Calculated properties

FeCo2PdNi4 (P-4m2) by r2SCAN → cell volume per atom 11.4 Å3/atom
WSBr4 (P-1) by rev-vdW-DF2 → cell volume per atom 28.7 Å3/atom [experimental value: WSBr4 (P21/c): volume 29.21 Å³/atom (diffraction)]
Ga₂NiMgCa (P4/mmm, No. 123), under 1.5 GPa pressure by PBEsol → cell volume per atom 19.3 Å3/atom
AlZr₂La (Cmcm, No. 63) by PBEsol → cell volume per atom 25.0 Å3/atom
CuAg₂S₂ (P2₁/c, No. 14), under 4 GPa pressure by PET-OMat-S (machine-learned potential) → cell volume per atom 17.4 Å3/atom
Nb3Ru4In (R-3m), -0.75% biaxial strain in the (0001) plane by HSE12s → cell volume per atom 15.4 Å3/atom
SnCdAsSb (Cc, No. 9), +2% [001] uniaxial strain by PBEsol → cell volume per atom 31.3 Å3/atom
AlV₃N₂ (P6₃/mmc, No. 194) by HSE06 → cell volume per atom 10.4 Å3/atom
CdUCa₂O₆ (Fm3̄m, No. 225) by SCAN+rVV10 → cell volume per atom 15.0 Å3/atom
CoRhSr₂Si₂ (P4̄m2, No. 115) by PBEsol → cell volume per atom 22.8 Å3/atom
ordered La₂Ni₂GeAs₀.₅P₀.₅ (Imm2, No. 44) by PET-MAD-S 1.6 (machine-learned potential) → cell volume per atom 20.4 Å3/atom
Ta₂Pb₃NaO₉ (P3̄m1, No. 164) by r2SCAN → cell volume per atom 13.9 Å3/atom
WTa₃B₃ (R3m, No. 160), +0.75% [0001] uniaxial strain by MACE-MPA-0 (machine-learned potential) → cell volume per atom 12.8 Å3/atom
GaNi₇As₂ (I4/mmm, No. 139), +2% equibiaxial strain in (001) by PBEsol → cell volume per atom 12.3 Å3/atom
C23H11F5O2S2 (P-1), at 2 GPa by HSE06+D3(BJ) (remark: doubtful: the cell isn't fully relaxed) → cell volume per atom 9.6 Å3/atom [experimental value: C23H11F5O2S2 (P-1) at ambient pressure: volume 11.21 Å³/atom (293 K, diffraction)]
Cs2NaScCl6 double perovskite (Fm-3m), -1% biaxial strain in the (001) plane by PBEsol → cell volume per atom 27.8 Å3/atom
VNbO₄ (Pmn2₁, No. 31) by r2SCAN → cell volume per atom 12.2 Å3/atom
AlRuTi (Amm2, No. 38), +3% [001] uniaxial strain by PET-OMAD-S (machine-learned potential) → cell volume per atom 15.2 Å3/atom
Zn₂Hg₄Se₅Te (P3m1, No. 156) by PET-MAD-S 1.6 (machine-learned potential) → cell volume per atom 28.3 Å3/atom
Na2InAlSe4 (I-4) by r2SCAN → cell volume per atom 28.2 Å3/atom
ordered CsInAs₀.₇₅P₀.₂₅ (P1, No. 1) by r2SCAN → cell volume per atom 35.3 Å3/atom
Nb3VTe8 (P-6m2) by rVV10 → cell volume per atom 27.5 Å3/atom
CdCs₂Si (Cmcm, No. 63) by PBEsol → cell volume per atom 38.7 Å3/atom
Ni₄Mo (R3̄m, No. 166) by PBEsol → cell volume per atom 11.6 Å3/atom [experimental value: Ni4Mo (I4/m): volume 11.66 Å³/atom (diffraction)]